DFT results

## KYSn2O6 (I-42m)
GGA-PBEsol results
theoretical minimum vertical band gap: 1.799 eV

## InAlN2 (Cm), +3.6% uniaxial strain along [010]
r²SCAN results
longest Al–X distance (X = first-shell neighbor): 2.020 angstrom
average lateral strain: -0.994 %

## ScAl3O6 (P-3m1), at p = 12 GPa
GGA-PBE results
volume: 9 Å3/atom

## AlB2P3 (P3m1)
PET-OMAD-S (machine-learned potential) results
remark: doubtful: it includes the strain energy of another functional's geometry
ΔE_f: 0.0 eV per atom

## CsCl-type LiAu (Pm-3m)
r²SCAN results
volume: 15 Å3/atom

## Ba2SrSn3O9 (P4/mmm)
HSEsol results
theoretical band gap: 2.7 eV

## AgLiCl2 (R-3m), +1% uniaxial strain along [0001]
GW (G0W0@PBE) results
theoretical minimum vertical band gap: 4.876 eV

## Li5HfP3 (C2/c)
rSCAN results
remark: doubtful: it includes the strain energy of another functional's geometry
ΔE_f: -0.9 eV per atom

## Mn3Ir (P63/mmc), uniaxial [1-100] strain of -2.25%
PET-OMAD-S (machine-learned potential) results
strain energy per atom: 6.968 meV/atom
uniaxial tensile stress (negative in compression): -9.076 GPa

## LaSc2In2N5 (R3m)
PET-OMAD-S+D3(BJ) (machine-learned potential) results
volume: 13 Å3/atom

## PtAl (R-3m)
r²SCAN results
ΔE_f: -0.8 eV per atom
measured: PtAl (P213): formation enthalpy = -199.9 kJ/mol (quoted from the de Boer and Pretorius compilations)

## AuCu3-type lanthanum tristannide
PBE+SOC results
volume: 28 Å3/atom
measured: volume = 27.17 Å³/atom (diffraction)